{"formula": "HfMoN2", "sg": "P-3m1", "case": "under biaxial strain of -3% in the (10-10) plane", "xc": "MACE-MPA-0 (machine-learned potential)", "atomic volume [Å3/atom]": 11.0}
{"formula": "Mg2ZnO3", "sg": "P-3m1", "case": "+2% strain applied along the [0001] axis", "xc": "DFT (PBE)", "lattice constant a [angstrom]": 3.017, "c-axis lattice parameter [angstrom]": 7.543, "density ρ [g/cm^3]": 4.524, "⟨d_NN⟩ [angstrom]": 2.136, "shortest Mg–X distance (X in the first shell) [angstrom]": 2.124, "first-shell Mg bond distance (max.) [angstrom]": 2.142}
{"formula": "NbW3S8", "sg": "Pmm2", "case": "[100], [001] shear strain component = +2.25%", "xc": "GFN1-xTB (tight binding)", "DOS near E_F (about ±0.4 eV) [states/eV per atom]": 0.310, "energy relative to the unstrained structure [meV atom⁻¹]": 1.765, "shear component of the stress tensor [GPa]": 1.492}
{"formula": "Zn2NBr", "case": "sheet, both in-plane lattice constants changed by +2%", "xc": "DFT (PBE)", "remark": "doubtful", "ionization potential (IP) [eV]": 4.46}
{"formula": "SnSiO4", "sg": "I41md", "case": "+1% [001] uniaxial strain, lateral dimensions fixed", "xc": "rigid-ion Morse (force field)", "energy relative to the unstrained structure [meV atom⁻¹]": 1.687, "uniaxial stress (tension positive) [GPa]": 5.187}
{"formula": "A15 Cr3Ge", "xc": "DFT (PBE)", "DOS near E_F (about ±0.2 eV) [states/eV per atom]": 0.772, "energy difference ΔE with respect to the Pm-3m phase [meV atom⁻¹]": -268.7}
{"formula": "Ga6AlAs6Sb", "sg": "Cm", "case": "-1.6% biaxial strain in the (001) plane", "xc": "PET-OMat-S (machine-learned potential)", "energy relative to the unstrained structure [meV atom⁻¹]": 4.380, "mean in-plane stress σ_∥ (positive = tensile) [GPa]": -1.829}
{"formula": "Ag6InSn", "sg": "P4/mmm", "case": "under biaxial strain of -1.5% in the (001) plane", "xc": "DFT (PBE)", "atomic volume [Å3/atom]": 19.1}
{"formula": "orthorhombic barium titanate", "xc": "DFT (LDA)", "calculated E_g [eV]": 2.06, "expt.": "BaTiO3 (tetragonal, P4mm): band gap = 3.3 eV"}
{"formula": "KLaRu2O6", "sg": "Amm2", "case": "under biaxial strain of +3% in the (001) plane", "xc": "rev-vdW-DF2", "energy relative to the unstrained structure [meV atom⁻¹]": 22.99, "mean in-plane stress σ_∥ (positive = tensile) [GPa]": 9.543}
{"formula": "RuCo3", "sg": "R-3m", "xc": "DFT (PBEsol)", "atomic volume [Å3/atom]": 11.2}
{"formula": "HgGa2As2", "sg": "Cmmm", "xc": "DFT (LDA)", "formation energy per atom [eV/atom]": 0.06}
{"formula": "PtNiSi2", "sg": "Pmc21", "xc": "DFT (PBE)", "DOS near E_F (about ±0.2 eV) [states/eV per atom]": 0.237}
{"formula": "manganese diselenide", "sg": "Pa-3", "xc": "DFT (r2SCAN)", "remark": "doubtful", "atomic volume [Å3/atom]": 22.4}
{"formula": "Al6P5N", "sg": "P31m", "xc": "DFT (PBEsol)", "compression modulus [GPa]": 99}
{"formula": "zinc-blende copper(I) iodide", "xc": "r2SCAN+D3(BJ)", "density ρ [g/cm^3]": 5.925, "⟨d_NN⟩ [angstrom]": 2.588, "lattice constant a [angstrom]": 5.977, "shortest Cu–X distance (X any atom) [angstrom]": 2.588, "expt.": "density = 5.68 g/cm³ (marshite, measured specific gravity), a = 6.043 Å (sphalerite, 298 K)"}
{"formula": "Ta3Ti2C5", "sg": "I4/mmm", "xc": "LAK", "remark": "doubtful: it includes the strain energy of another functional's geometry", "formation energy per atom [eV/atom]": -0.81}
{"formula": "2H-SiC", "sg": "P63mc", "case": "started as wurtzite", "xc": "DFT (r2SCAN)", "remark": "doubtful: it includes the strain energy of another functional's geometry", "formation energy per atom [eV/atom]": -0.36, "expt.": "SiC (cubic, beta, F-43m): formation enthalpy = -65.3 kJ/mol (298.15 K)"}
{"formula": "InBN2", "sg": "Pmm2", "xc": "TPSS", "remark": "doubtful: the gap is so narrow that the bands may be inverted", "directional harmonic mean hole mass ⟨1/m_h*⟩⁻¹ [m0]": 0.251}
{"formula": "GeCr2SiSe6", "sg": "R3", "xc": "rVV10", "formation energy per atom [eV/atom]": -0.39}
{"formula": "Cs2PdAuF6", "sg": "Fm-3m", "xc": "PET-MAD-S 1.6 (machine-learned potential)", "atomic volume [Å3/atom]": 17.7}
{"formula": "HfSSe", "case": "sheet", "xc": "DFT (PBE)", "ionization potential (IP) [eV]": 5.74}
{"formula": "InBNP", "sg": "P3m1", "xc": "DFT (r2SCAN)", "elastic modulus C44 [GPa]": 52.54, "Poisson's ratio (Voigt–Reuss–Hill average)": 0.256, "isotropic aggregate V_P [km s⁻¹]": 6.928, "transverse wave speed c_T in a polycrystalline solid [km s⁻¹]": 3.970, "Debye temperature derived from elastic moduli [K]": 546.3}
{"formula": "KO3Cl", "sg": "Pnma", "case": "[001], [100] shear strain component = +6.75%", "xc": "DFT (PBE)", "calculated E_g [eV]": 5.53, "expt.": "unstrained KO3Cl (P21/m): band gap = 8.0 eV (reflection and photoemission yield spectra)"}